GGA-PBE predicts that a nanosheet of Ge2PBr (+2.4% biaxial strain in its plane) has a mean NN distance of 2.507 Å, a distance between the outermost atomic planes of 8.548 Å, a minimum first-shell distance around Ge of 2.426 Å and a distance from germanium to the furthest atom in its first coordination sphere of 3.012 Å.
HSE06 hybrid DFT gives tetragonal germanium dioxide a calculated band gap of 2.7 eV. In experiments on GeO2 (P42/mnm), the band gap is 4.6 eV (rutile).
SevenNet-l3i5 (machine-learned potential) gives Pb2SnNbO6 (P4/mmm) a lowest q = 0 optical phonon frequency ν_opt (minus sign if imaginary) of -128.3 cm^-1.
PBE0@PBE gives a nanosheet of GeP (germanium phosphide) a calculated minimum direct band gap of 3.222 eV.
GGA-PBE predicts that V2CN (#123) has a lattice parameter a of 2.925 Å, a lattice parameter c of 4.140 Å, a ρ of 5.996 g cm⁻³, a mean NN distance of 2.068 Å, a minimum first-shell distance around N of 2.068 Å and a distance from nitrogen to the furthest atom in its first coordination sphere of 2.070 Å.
PBE+U predicts that Cs2V4O9 (P42/m) has a largest local magnetic moment (spin contribution) of 1.070 Bohr magnetons.
r2SCAN meta-GGA gives zincblende scandium nitride (remark: doubtful: it includes the strain energy of another functional's geometry) an energy relative to the rock-salt phase of 348.3 meV atom⁻¹.
GGA-PBE gives ordered Sc0.875In0.125N (#10) (+1.5% biaxial strain in the (001) plane) a volume per atom of 12 A^3/atom.
GGA-PBEsol gives Rb2KFeF6 (Fm-3m) (on the lattice of Rb2KScF6) (remark: doubtful) a harmonic mean of the directional hole effective masses of 3.669 m_e.
GGA-PBE predicts that CdMn2ZnTe4 (#160) (remark: doubtful: the gap is so narrow that the bands may be inverted) has an electron band mass of 0.80 m_e.
GGA-PBEsol gives B2 TiRu a volume per atom of 14 A^3/atom. As measured, TiRu (Pm-3m) has a volume of 14.42 Å³/atom (diffraction).
DFT-LDA gives Ti3Mo3Cu7 (#160) a volume per atom of 13 A^3/atom.
r2SCAN meta-GGA predicts that ordered HgSe0.75Te0.25 (#156) (on the lattice of Cd4Se3Te) has a bulk modulus B of 52 GPa.
PW91 gives Sr2CaWO6 (#59) (remark: doubtful: it includes the strain energy of another functional's geometry) a ΔE (vs. P21/c phase) of 65.53 meV atom⁻¹.
r2SCAN+D4 predicts that Ag2InGaTe4 (Fmm2) has a calculated band gap of 0.2 eV. In experiments on AgGa0.5In0.5Te2 (alloy, I-42d), the band gap is 1.14 eV (film, optical absorption).
r2SCAN meta-GGA predicts that Sr2CrV2O9 (#9) has a total magnetic moment per atom of 0.1 Bohr magnetons per atom.
LAK predicts that a nanosheet of MoSe2 (molybdenum diselenide) has an E_vac − E_VBM of 5.6 eV.
GGA-PBE gives wurtzite indium antimonide a ρ of 5.377 g cm⁻³, a mean NN distance of 2.871 Å, a lattice parameter a of 4.681 Å, a lattice parameter c of 7.699 Å and a mean distance between the indium site and the 4 closest atoms of 2.873 Å. In experiments on InSb (P63mc), a = 4.571, c = 7.522 Å (nanostructure, X-ray diffraction). In experiments on InSb (zinc blende, F-43m), the density is 5.789 g/cm³.
r2SCAN meta-GGA gives BeS (P63/mmc) a calculated band gap of 1.8 eV. As measured, BeS (F-43m) has a band gap of 5.5 eV.
MACE-MPA-0 (machine-learned potential) gives Pb2HfTaO6 (#225) a formation energy from the elements of -2.5 eV/atom.
optB86b-vdW gives Mn3Al (#139) (-1% biaxial strain in the (001) plane) a calculated band gap of 0.0 eV.
PBE+D3(BJ) predicts that Bi2Te3 (bismuth telluride) (#166) has a volume per atom of 33 A^3/atom. When it is measured, the volume is 33.87 Å³/atom (diffraction).
GGA-PBE gives ordered Si0.5Ge0.25Sn0.25 (#25) a lowest q = 0 optical phonon frequency ν_opt (minus sign if imaginary) of 80.43 cm^-1.
GFN1-xTB (tight binding) predicts that MoWS2Se2 (#187) (+1.5% biaxial strain in the (0001) plane) has a volume per atom of 19 A^3/atom.
r2SCAN meta-GGA gives ordered Zr0.2Ti0.8N (#87) a volume per atom of 10 A^3/atom.
PET-OMat-S (machine-learned potential) predicts that ordered Sc0.8Al0.2N (#166) (-1% uniaxial strain along [11-20]) has a volume per atom of 11 A^3/atom.
DFT-LDA predicts that Cs2HF (#166) (+2.4% uniaxial strain along [0001]) has an E(ε) − E(0) of 1.048 meV atom⁻¹ and a stress along the uniaxial loading direction (positive for tension) of 0.523 GPa.
MACE-MPA-0 (machine-learned potential) gives Al2TaNbO8 (#12) a bulk modulus B of 199 GPa.
GGA-PBE predicts that VMnP (P4/nmm) (+2% biaxial strain in the (110) plane) has a lattice parameter a of 3.482 Å, a lattice parameter c of 6.183 Å, a ρ of 6.066 g cm⁻³, a mean NN distance of 2.397 Å, a minimum first-shell distance around V of 2.448 Å and a distance from vanadium to the furthest atom in its first coordination sphere of 2.748 Å.
GGA-PBE gives ErNdFeAs2 (#12) a volume per atom of 21 A^3/atom.
r2SCAN meta-GGA predicts that Ba2SrTi3O9 (Cmmm) (+1.6% uniaxial strain along [100], other dimensions held) (remark: doubtful) has a harmonic mean of the directional hole effective masses of 1.254 m_e.
GGA-PBEsol predicts that ZrSiO4 (zirconium silicate) (#31) has a volume per atom of 10 A^3/atom. As measured, ZrSiO4 (I41/amd) has a volume of 10.88 Å³/atom (diffraction).